## O5Ta2 (Pmm2), -0.8% uniaxial strain parallel to [010]
GGA-PBE results
ΔE vs. the undeformed cell: 0.618 meV per atom
σ_uniaxial (tensile > 0): -1.701 GPa

## ordered W0.75Mo0.25O3 (P4), biaxial ε_∥ = -2%, (001) plane
GGA-PBE results
remark: doubtful
unit-cell edge length c: 8.221 Å
minimum first-shell distance around W: 1.733 Å
lattice strain Δd/d_0 of the (001) planes: 1.219 %

## AlAsBN (R3m)
RPBE results
remark: without LO-TO splitting
highest optical phonon frequency at Γ: 826 cm⁻¹

## spinel Fe2GeO4, biaxial ε_∥ = +2.4%, (110) plane
PW91 results
density of states N(E) averaged over approximately E_F ± 0.4 eV: 0.464 states/eV per atom
degree of spin polarisation around E_F: -98.80 %
largest atomic spin magnetic moment: 3.638 μB
observed: Fe2GeO4 (Fd-3m): ordered moment 3 μB (for Fe, give or take 0.1, in a non-coplanar order with six propagation vectors, by neutron diffraction, on a single crystal)

## TiMoAlC (P-3m1), at 6 GPa
GGA-PBEsol results
remark: without LO-TO splitting
highest optical phonon frequency at Γ: 688 cm⁻¹

## TaNb2N3 (Amm2)
GGA-PBE results
volume: 10.7 Å³ per atom

## ordered Ni2In1.5Al1.5 (P2/m), +1.2% uniaxial strain parallel to [100]
GGA-PBE results
distance from nickel to the furthest atom in its first coordination sphere: 2.821 Å
average strain perpendicular to the loading direction: -0.303 %

## Tb2Mn14Ga3C2 (P-1)
GGA-PBE results
ΔE_f: -0.13 eV per atom

## ordered In0.5Al0.5N (P3m1)
GGA-PBE results
ρ: 5.314 g cm⁻³
average nearest-neighbor distance: 1.986 Å
lattice constant a: 3.344 Å
unit-cell edge length c: 10.96 Å
In-site bond length averaged over the 4 nearest neighbours: 2.133 Å

## SrPbTi2O6 (P4/mmm), +2% biaxial strain in the (001) plane
MACE-MPA-0+D3(BJ) (machine-learned potential) results
volume: 12.5 Å³ per atom

## BaO9Sr2Ti3 (P4/mmm)
AM05 results
volume: 12.1 Å³ per atom

## CSi9 (I-4)
GGA-PBEsol results
ΔE_f: 0.05 eV per atom

## Mg2SSn2Te3 (Pmmm), biaxial ε_∥ = +3%, (001) plane
GGA-PBEsol results
distance from sulfur to the furthest atom in its first coordination sphere: 3.131 Å
lattice strain Δd/d_0 of the (001) planes: -2.010 %

## CoNbSn (F-43m), biaxial ε_∥ = +1.5%, (001) plane
PET-OMat-S+D3(BJ) (machine-learned potential) results
volume: 17.6 Å³ per atom
observed: unstrained CoNbSn (F-43m): volume 17.57 Å³/atom (diffraction)

## Cd2S3Se2Zn3 (R3m)
GGA-PBEsol results
electron effective mass: 0.11 m₀

## Hf2O8SiTi (I-4m2), biaxial ε_∥ = -1%, (001) plane
DFT-LDA results
volume: 11.0 Å³ per atom

## cubic In2O3, -3% biaxial strain parallel to (001), zero out-of-plane strain
GGA-PBEsol results
ΔE vs. the undeformed cell: 29.58 meV per atom
average of the two in-plane principal stresses (tension taken as positive): -12.36 GPa

## MgZnO2 (P3m1)
HSEsol results
calculated minimum direct energy gap: 3.402 eV
observed: MgZnO2 (alloy, P63mc): band gap 4.5 eV (film)

## La2NiMnS6 (Fm-3m), at 2.5 GPa
GGA-PBE results
density of states N(E) averaged over approximately E_F ± 0.2 eV: 0.327 states/eV per atom
degree of spin polarisation around E_F: -14.48 %
largest atomic spin magnetic moment: 3.143 μB

## HfO6Pb2Ti (Amm2)
AM05 results
remark: doubtful
volume: 13.3 Å³ per atom

## AlGa5N6 (Cm)
PBE+D3 results
volume: 11.5 Å³ per atom

## C2Ge2NbSi3 (P3m1), under 6 GPa
rev-vdW-DF2 results
lattice constant a: 2.978 Å
unit-cell edge length c: 14.78 Å
ρ: 5.067 g cm⁻³
average nearest-neighbor distance: 2.118 Å
mean first-shell distance at the Nb site: 2.100 Å

## CHfNV (P4/mmm)
MACE-MPA-0 (machine-learned potential) results
volume: 10.8 Å³ per atom

## rock-salt InN (Fm-3m), at 3 GPa
r²SCAN results
calculated minimum direct energy gap: 1.423 eV
observed: InN (P63mc) at ambient pressure: band gap 0.7 eV (300 K, direct)

## Al2Se2Te (R3m)
PBE+D3(BJ) results
density of states N(E) averaged over approximately E_F ± 0.2 eV: 0.206 states/eV per atom

## Pd3NiSi8 (Pmmm)
r²SCAN results
density of states N(E) averaged over approximately E_F ± 0.4 eV: 0.292 states/eV per atom

## Al6GaN7 (R3m), +3% biaxial strain parallel to (0001), zero out-of-plane strain
GGA-PBEsol results
orientationally averaged effective hole mass (harmonic average): 0.763 m₀
ΔE vs. the undeformed cell: 28.48 meV per atom
average of the two in-plane principal stresses (tension taken as positive): 13.60 GPa

## MoS2Se6W3, two-dimensional crystal
GFN1-xTB (tight binding) results
electron effective mass: 0.54 m₀

## O9Pb3SnTi2 (Pm)
GGA-PBEsol results
ΔE_f: -2.06 eV per atom

## Fe5Ni3 (Cmmm), +2.4% biaxial strain parallel to (100), zero out-of-plane strain
DFT-LDA results
remark: doubtful
average nearest-neighbor distance: 2.394 Å
minimum first-shell distance around Fe: 2.382 Å
distance from iron to the furthest atom in its first coordination sphere: 2.495 Å

## GeHf2O8Sn (Immm), biaxial ε_∥ = +0.5%, (100) plane
GGA-PBEsol results
calculated minimum direct energy gap: 1.949 eV

## NaBa2Ta3O10 (P4/mmm)
r²SCAN results
volume: 15.2 Å³ per atom